Simulation summary

| Crystal | Symmetry | Case | Method | Volume [Å³ per atom] | lab value |
|---|---|---|---|---|---|
| AlB2-type ZrB2 | P6/mmm | -1% biaxial strain in the (10-10) plane | DFT (PBEsol) | 10 | unstrained ZrB2 (P6/mmm): volume 10.18 Å³/atom (diffraction) |
| c-BAs | - | under 5 GPa | DFT (PBEsol) | 13 | BAs (F-43m) at ambient pressure: volume 13.63 Å³/atom (diffraction) |
| B3 BeTe | - | biaxially strained by +1.5% in the (001) plane | PET-OMAD-S (machine-learned potential) | 23 | - |
| alpha-NiS | P63/mmc | -1.6% uniaxial strain along [1-100] | DFT (LDA) | 12 | unstrained NiS (P63/mmc): volume 13.71 Å³/atom (300 K, diffraction) |
| HT-CoLiO2 | - | biaxially strained by -1% in the (10-10) plane | WC | 8 | unstrained CoLiO2 (R-3m): volume 8.04 Å³/atom (298 K, diffraction) |
| GaBAs2 | R3m, no. 160 | biaxially strained by -2.25% in the (0001) plane | DFT (r2SCAN) | 17 | - |
| MgPbSe2 | P4/mmm | - | DFT (r2SCAN) | 26 | - |
| tetragonal PtS | - | - | TPSS | 19 | volume 18.36 Å³/atom (diffraction) |
| rock-salt KBr | Fm-3m, no. 225 | - | PBE+D4 | 36 | volume 35.94 Å³/atom (diffraction) |
| CuAl2-type NiTa2 | I4/mcm, no. 140 | - | MACE-MPA-0 (machine-learned potential) | 16 | volume 15.69 Å³/atom (diffraction) |
| Ni2Ta | I4/mmm, no. 139 | - | DFT (PBEsol) | 13 | volume 13.23 Å³/atom (diffraction) |
| hexagonal TaB2 | - | - | DFT (PBE) | 9 | volume 8.81 Å³/atom (diffraction) |
| Mg2SiO4 | Fd-3m, no. 227 | under 7.5 GPa | vdW-DF-C09 | 9 | Mg2SiO4 (Fd-3m) at ambient pressure: volume 9.36 Å³/atom (diffraction) |
| AlSb | - | - | DFT (LDA) | 28 | volume 28.86 Å³/atom (diffraction) |
| AuGa | P4/nmm, no. 129 | - | DFT (r2SCAN) | 18 | AuGa (Pnma): volume 17.14 Å³/atom (diffraction) |
| GeSSe | P3m1, no. 156 | -1.5% [0001] uniaxial strain | r2SCAN+D3(BJ) | 21 | - |
| beta-cristobalite SiO2 | I-42d, no. 122 | - | PET-OMAD-S (machine-learned potential) | 15 | SiO2 (P3221): volume 12.57 Å³/atom (diffraction) |
| zinc-blende GaAs | F-43m | at 1 GPa | DFT (PBE) | 24 | GaAs (F-43m) at ambient pressure: volume 22.59 Å³/atom (diffraction) |
| SnSr3Te4 | Pm-3m, no. 221 | - | PET-OMAD-S (machine-learned potential) | 35 | - |
| PbSnSe2 | P4/mmm, no. 123 | - | DFT (PBEsol) | 27 | - |
| CoRuSi2 | P4/mmm, no. 123 | - | AM05 | 11 | - |
| zinc-blende AlP | - | under 8 GPa | PET-MAD-S 1.6 (machine-learned potential) | 19 | - |
| Cd3HgSe4 | P-43m | - | DFT (PBE) | 30 | - |
| Ti | Fm-3m, no. 225 | - | DFT (PBEsol) | 17 | Ti (P63/mmc): volume 17.64 Å³/atom (diffraction) |
| galena (PbS) | Fm-3m, no. 225 | biaxially strained by +3.6% in the (001) plane | DFT (LDA) | 26 | unstrained PbS (Fm-3m): volume 25.86 Å³/atom (120 K, diffraction) |
| NbKO2 | P63/mmc, no. 194 | - | DFT (PBEsol) | 12 | - |
| D022 Al3V | I4/mmm, no. 139 | under 3 GPa | DFT (PBEsol) | 14 | - |
| Janus SnSSe | - | biaxially strained by +3% in the (0001) plane | SevenNet-l3i5+D3(BJ) (machine-learned potential) | 25 | - |
| ZrRuSb | F-43m | - | TPSS | 21 | - |
| Mg3Cd | P63/mmc | - | PET-OMat-S (machine-learned potential) | 22 | - |
| W2NbCN2 | P-6m2, no. 187 | - | DFT (PBEsol) | 10 | - |
| ordered NbAs0.5P0.5 | P-6m2, no. 187 | - | PET-MAD-S 1.6 (machine-learned potential) | 17 | - |